SnGeIn4Se8 [R3m] by r2SCAN-L → reflectance R at λ = 589 nm 31.51 %, n(589 nm) 3.324, extinction coefficient k at 589 nm 0.846, n(193 nm) 1.277, extinction coefficient k at 193 nm 2.048
LaY2RhPd2Ge3 [Amm2] by r2SCAN meta-GGA → reflectance R at λ = 589 nm 50.09 %, n(589 nm) 3.702, extinction coefficient k at 589 nm 2.749, n(193 nm) 1.417, extinction coefficient k at 193 nm 2.352
LuRhIn₅ [P4/mmm] by GGA-PBEsol → reflectance R at λ = 589 nm 59.13 %, n(589 nm) 3.365, extinction coefficient k at 589 nm 3.726, n(193 nm) 0.915, extinction coefficient k at 193 nm 2.306
InB₃N₂P₂ [Pmm2], +3% biaxial strain parallel to (010), zero out-of-plane strain by AK13 → reflectance R at λ = 589 nm 29.17 %, n(589 nm) 2.727, extinction coefficient k at 589 nm 1.228, n(193 nm) 2.961, extinction coefficient k at 193 nm 0.868
In₃Ga₃PSb₅ [Pmm2] by MS-PBEl → reflectance R at λ = 589 nm 75.80 %, n(589 nm) 2.873, extinction coefficient k at 589 nm 5.699, extinction coefficient k at 193 nm 2.300
K₂CuAgHf₂Te₆ [Amm2] by GAM → reflectance R at λ = 589 nm 43.04 %, n(589 nm) 3.175, extinction coefficient k at 589 nm 2.206, n(193 nm) 1.541, extinction coefficient k at 193 nm 2.114
MgCdB4 [Pmmm] by r2SCAN meta-GGA → reflectance R at λ = 589 nm 66.88 %, extinction coefficient k at 589 nm 3.084, n(193 nm) 2.704
MgBi2O6 [P42/mnm], +2% biaxial strain in the (001) plane by r2SCAN meta-GGA → reflectance R at λ = 589 nm 20.04 %, n(589 nm) 2.507, n(193 nm) 1.796
MgTiCdGa [Pmmm], -0.5% (010) biaxial strain by LAK → reflectance R at λ = 589 nm 48.10 %, n(589 nm) 3.298, extinction coefficient k at 589 nm 2.635, n(193 nm) 0.793, extinction coefficient k at 193 nm 2.615
Mn2CuGaN [P4/mmm] by GGA-PBEsol (remark: not the ground state) → reflectance R at λ = 589 nm 45.92 %, n(589 nm) 3.434, extinction coefficient k at 589 nm 2.395, n(193 nm) 1.367, extinction coefficient k at 193 nm 2.264
Mg₃IrO₆ [R-3], +2% (0001) biaxial strain by r2SCAN meta-GGA (remark: doubtful: two programs disagree under PBEsol) → reflectance R at λ = 589 nm 31.88 %, extinction coefficient k at 589 nm 1.619, extinction coefficient k at 193 nm 1.111
B11 TiAu [P4/nmm], +3% (110) biaxial strain by r2SCAN meta-GGA → reflectance R at λ = 589 nm 58.17 %, n(589 nm) 3.113, extinction coefficient k at 589 nm 3.585, n(193 nm) 1.529, extinction coefficient k at 193 nm 2.295
B2 TiPt [Pm-3m] by GGA-PBEsol (remark: doubtful: two programs disagree under PBEsol) → reflectance R at λ = 589 nm 34.94 %, n(589 nm) 1.772, n(193 nm) 1.972, extinction coefficient k at 193 nm 2.055
cadmium tin diarsenide [Ama2] by GAM → reflectance R at λ = 589 nm 35.34 %, n(589 nm) 3.319, extinction coefficient k at 589 nm 1.370, n(193 nm) 0.917, extinction coefficient k at 193 nm 2.074; vs measured: CdSnAs2 (I-42d): refractive index = 3.7 (experimental value quoted from a compilation)
AgNiS₂ [P6₃/mmc], +0.75% (0001) biaxial strain by r2SCAN meta-GGA → reflectance R at λ = 589 nm 48.62 %, n(589 nm) 3.235, extinction coefficient k at 589 nm 2.692, n(193 nm) 1.278, extinction coefficient k at 193 nm 1.097
Mg6Rh2Pt [P-3m1], +2% biaxial strain in the (0001) plane by MS0 → reflectance R at λ = 589 nm 54.44 %, n(589 nm) 2.280, extinction coefficient k at 589 nm 3.043, n(193 nm) 0.918, extinction coefficient k at 193 nm 1.586